c-BN: theory against experiment

Debye temperature
- calculated, GFN1-xTB (tight binding): 1835 K
- calculated, PET-MAD-S 1.6 (machine-learned potential): 1853 K
- calculated, MACE-MPA-0 (machine-learned potential): 1704 K
- calculated, LDA: 1935 K
- calculated, rev-vdW-DF2: 1892 K
- calculated, PET-OMat-S+D3(BJ) (machine-learned potential): 1844 K
- calculated, PBEsol+D3(BJ): 1916 K
- calculated, r2SCAN: 1936 K
- calculated, r²SCAN+rVV10: 1939 K
- calculated, LAK: 1958 K
- calculated, PBEsol: 1902 K
- calculated, PET-OMAD-S+D3(BJ) (machine-learned potential): 1786 K
- calculated, PBE: 1888 K
- calculated, PBE+D3: 1906 K
- expt.: 1700 K (zincblende)
- expt.: 1860 K (calorimetric, T→0 limit from published cryogenic heat capacities)
- expt.: 1730 K (cubic, zinc blende)

LO phonon
- calculated, HSEsol: 1342 cm⁻¹
- calculated, PBEsol: 1278 cm⁻¹
- calculated, PBE: 1262 cm⁻¹
- calculated, PBE0: 1333 cm⁻¹
- calculated, r²SCAN+D4: 1309 cm⁻¹
- calculated, r²SCANh: 1323 cm⁻¹
- calculated, HSE06: 1332 cm⁻¹
- calculated, revPBE+D3: 1289 cm⁻¹
- calculated, BLYP: 1244 cm⁻¹
- calculated, r²SCAN+D3: 1310 cm⁻¹
- calculated, r2SCAN: 1296 cm⁻¹
- calculated, B3LYP: 1309 cm⁻¹
- calculated, LDA: 1298 cm⁻¹
- calculated, RPBE: 1249 cm⁻¹
- expt.: 1305 cm⁻¹ (cubic, zero-pressure intercept of linear pressure fit, Raman spectroscopy)
- expt.: 1310 cm⁻¹ (cubic)
- expt.: 1304 cm⁻¹ (cubic, polycrystal, 300 K, Raman)

Transverse speed of sound
- calculated, r2SCAN: 10.73 km/s
- calculated, PBE: 10.5 km/s
- calculated, SevenNet-0 (machine-learned potential): 8.272 km/s
- calculated, MACE-MPA-0 (machine-learned potential): 9.459 km/s
- calculated, r²SCAN+D4: 10.75 km/s
- calculated, rev-vdW-DF2: 10.51 km/s
- calculated, PBEsol+D3(BJ): 10.56 km/s
- calculated, PBEsol: 10.52 km/s
- calculated, LDA: 10.63 km/s
- calculated, GFN1-xTB (tight binding): 10.13 km/s
- calculated, PET-OMAD-S+D3(BJ) (machine-learned potential): 9.808 km/s
- calculated, PET-OMat-S+D3(BJ) (machine-learned potential): 10.18 km/s
- calculated, r²SCAN+rVV10: 10.74 km/s
- calculated, LAK: 10.9 km/s
- expt.: 11200 m/s, or 11.2 km/s (zinc blende, orientational average, inelastic X-ray scattering)
- expt.: 10780 m/s, or 10.78 km/s (zincblende, orientational average, from measured elastic moduli)

Young's modulus
- calculated, PBE0: 924 GPa
- calculated, revPBE: 833 GPa
- calculated, r²SCAN+D4: 912 GPa
- calculated, BLYP: 830 GPa
- calculated, PBEsol: 873.3 GPa
- calculated, HSE06: 923 GPa
- calculated, GFN1-xTB (tight binding): 824.7 GPa
- calculated, r²SCANh: 921 GPa
- calculated, LDA: 905.3 GPa
- calculated, rVV10: 834 GPa
- calculated, PBE: 852.8 GPa
- calculated, r2SCAN: 901 GPa
- calculated, MS2: 913 GPa
- calculated, vdW-DF2: 811 GPa
- expt.: 850 GPa (cubic, polycrystal, bulk, 100 nm indent depth, nanoindentation)
- expt.: 900 GPa (cubic, polycrystal, sintered)
- expt.: 890 GPa (cubic)
- expt.: 909 GPa (single crystal)

Electron mobility at 300 K
- calculated, PBEsol on HSE06 bands + SOC: 1145 cm²/(V s)
- expt.: 200 cm²/(V s) (zincblende, n-type, highest achieved, donor density 6e16 cm-3)

Highest zone-center phonon (calculated without LO-TO splitting)
- calculated, revTPSS: 1024 cm⁻¹
- calculated, MACE-MPA-0 (machine-learned potential): 965.8 cm⁻¹
- calculated, PBE+D4: 1046 cm⁻¹
- calculated, HSE06: 1082 cm⁻¹
- calculated, PBE: 1026 cm⁻¹
- calculated, vdW-DF-cx: 1034 cm⁻¹
- calculated, r2SCAN: 1043 cm⁻¹
- calculated, rVV10: 1001 cm⁻¹
- calculated, SevenNet-l3i5 (machine-learned potential): 800.9 cm⁻¹
- calculated, PET-OMat-S (machine-learned potential): 1009 cm⁻¹
- calculated, LDA: 1068 cm⁻¹
- calculated, PBEsol: 1047 cm⁻¹
- calculated, BEEF-vdW: 1021 cm⁻¹
- calculated, r²SCANh: 1061 cm⁻¹
- expt.: 1055 cm⁻¹ (zinc blende, UV Raman)